Compound, Space group, System, Method, Remark, Result, measured
cubic NaNbO3, -, -, WC, doubtful: it includes the strain energy of another functional's geometry, E − E(R3c) 24.17 meV atom⁻¹, -
HgSnSe3, P3m1, +2.4% uniaxial strain along [11-20], DFT-LDA, -, atomic volume 23.8 A^3/atom, -
Nd2NiO4, "Fmmm, no. 69", -, r2SCAN meta-GGA, -, maximum site-projected spin moment 2.896 Bohr magnetons, "Nd2NiO4 (P42/ncm): ordered moment 3.2 μB (for Nd, at 1.5 K, by neutron diffraction, on a polycrystal)"
Al2GaAs3, I-4m2, +3% biaxial strain in the (110) plane, DFT-LDA, -, lowest Γ-point phonon frequency excluding acoustic modes (imaginary reported as negative) 79.09 cm⁻¹, -
WMoO6, -, "sheet, +0.75% biaxial strain in its plane", r2SCAN meta-GGA, -, calculated bandgap 0.28 eV, -
fcc Pd, -, -, optB88-vdW, -, N(E) within ~0.2 eV of E_F 2.204 states/eV per atom; average electron speed at the Fermi level 2.793 10⁵ m/s; G_VRH 42.21 GPa; E_Hill 117.2 GPa; elastic constant C11 205.6 GPa; elastic constant C12 158.9 GPa, "shear modulus 48.1 GPa (293 K), Young's modulus 124 GPa (in tension), C11 227.1 GPa (single crystal, 300 K), C12 176.04 GPa (fcc, single crystal, 300 K, adiabatic)"
InS, "P-6m2, no. 187", -, r2SCAN+rVV10, -, lowest Γ-point phonon frequency excluding acoustic modes (imaginary reported as negative) 21.61 cm⁻¹, -
Co2NiSi6, "P-3m1, no. 164", "ε_biax = -1.5% in the (0001) plane, all other strains zero", DFT (PBEsol), -, "N(E) within ~0.2 eV of E_F 0.226 states/eV per atom; average in-plane normal stress (+ tensile, − compressive) -7.136 GPa", -
BiK2NbO6, "Fm-3m, no. 225", -, HSE06@PBE, -, calculated minimum direct band gap 1.840 eV, -
Fe2InO4, "R-3m, no. 166", -3% (0001) biaxial strain, DFT (PBEsol), -, "N(E) within ~0.2 eV of E_F 0.600 states/eV per atom; spin polarization near E_F -69.03 %; maximum site-projected spin moment 3.742 Bohr magnetons; strain energy 21.30 meV atom⁻¹; average in-plane normal stress (+ tensile, − compressive) -9.380 GPa", -
AlAs3In3N, "P3m1, no. 156", -, PET-MAD-S 1.6 (machine-learned potential), without LO-TO splitting, ω_max(Γ) 706 cm⁻¹, -
AgIn, "P4/mmm, no. 123", +3.6% (001) biaxial strain, DFT (PBE), doubtful, average electron speed at the Fermi level 11.59 10⁵ m/s; strain energy 9.905 meV atom⁻¹, -
N2OTi2, "Cmc21, no. 36", -, DFT (PBE), without LO-TO splitting, ω_max(Γ) 847 cm⁻¹, -
Mo2SeTe3, -, "2D slab, -1% uniaxial strain along the shortest lattice vector", r2SCAN meta-GGA, doubtful, electron affinity (EA) 4.00 eV, -
Hf2N6Ti3V, "Cm, no. 8", +1.5% [001] uniaxial strain, DFT (PBEsol), -, atomic volume 10.1 A^3/atom, -
Hg2SSe, P3m1, +1.5% uniaxial strain along [0001], Stillinger-Weber (force field), -, atomic volume 26.7 A^3/atom, -
Au2PdPt, "P2/m, no. 10", -, DFT-LDA, "doubtful: the average over energy may be far from the value at the Fermi level itself, and can even change the other way", N(E) within ~0.4 eV of E_F 0.626 states/eV per atom, -
Mo5Ti, "P4/mmm, no. 123", -1% [100] uniaxial strain, DFT (PBE), -, strain energy 1.663 meV atom⁻¹; longitudinal stress in uniaxial tension (+) or compression (−) -3.246 GPa, -
MoO12W3, "P4, no. 75", +2% (001) biaxial strain, HSE06@PBE, -, calculated bandgap 1.81 eV, -
AuLaO2, "R-3m, no. 166", under 10 GPa, SevenNet-l3i5 (machine-learned potential), -, atomic volume 18.1 A^3/atom, -
HfGeSi2O8, P2/m, -, MACE-MPA-0+D3(BJ) (machine-learned potential), without LO-TO splitting, ω_max(Γ) 881 cm⁻¹, -
Ta2NbAsO10, Amm2, -, DFT (PBE), -, atomic volume 16.4 A^3/atom, -
Ba3O6W, "R-3, no. 148", -, PET-MAD-S 1.6+D3(BJ) (machine-learned potential), -, compression modulus 94 GPa, -
O8Si3Sn, "R3m, no. 160", under 5 GPa, HSE06@PBE, -, calculated bandgap 5.30 eV, -
rock-salt ZrN, Fm-3m, -, RPBE+SOC, -, E_f -1.55 eV atom⁻¹, formation enthalpy -1.894 eV/atom (B1)
B2IrMnP2, "P1, no. 1", -, DFT (PBEsol), -, atomic volume 11.3 A^3/atom, -
TiVS3Se, P3m1, on the lattice of TiMoS3Se, LDA (VWN), -, calculated bandgap 0.00 eV, -
Au3Pd, "I4/mmm, no. 139", +1.5% [001] uniaxial strain, DFT (PBEsol), -, N(E) within ~0.2 eV of E_F 0.326 states/eV per atom; average electron speed at the Fermi level 9.153 10⁵ m/s; strain energy 0.569 meV atom⁻¹; longitudinal stress in uniaxial tension (+) or compression (−) 0.740 GPa, -
BaSrZr2O6, Pm, -, DFT (PBE), -, mean Zr-site bond distance (CN = 6) 2.102 Å, -
AuPdSn2, "P-3m1, no. 164", -, vdW-DF-cx, -, E_f -0.30 eV atom⁻¹, -
MoSeTe, -, "2D slab, biaxial in-plane strain ε = +1.2%", GLLB-SC, -, electron band mass 0.48 m_0, -
Sb2Se5Sn2, "Cm, no. 8", -2% [100] uniaxial strain, r2SCAN meta-GGA, -, strain energy 1.920 meV atom⁻¹; longitudinal stress in uniaxial tension (+) or compression (−) -1.067 GPa, -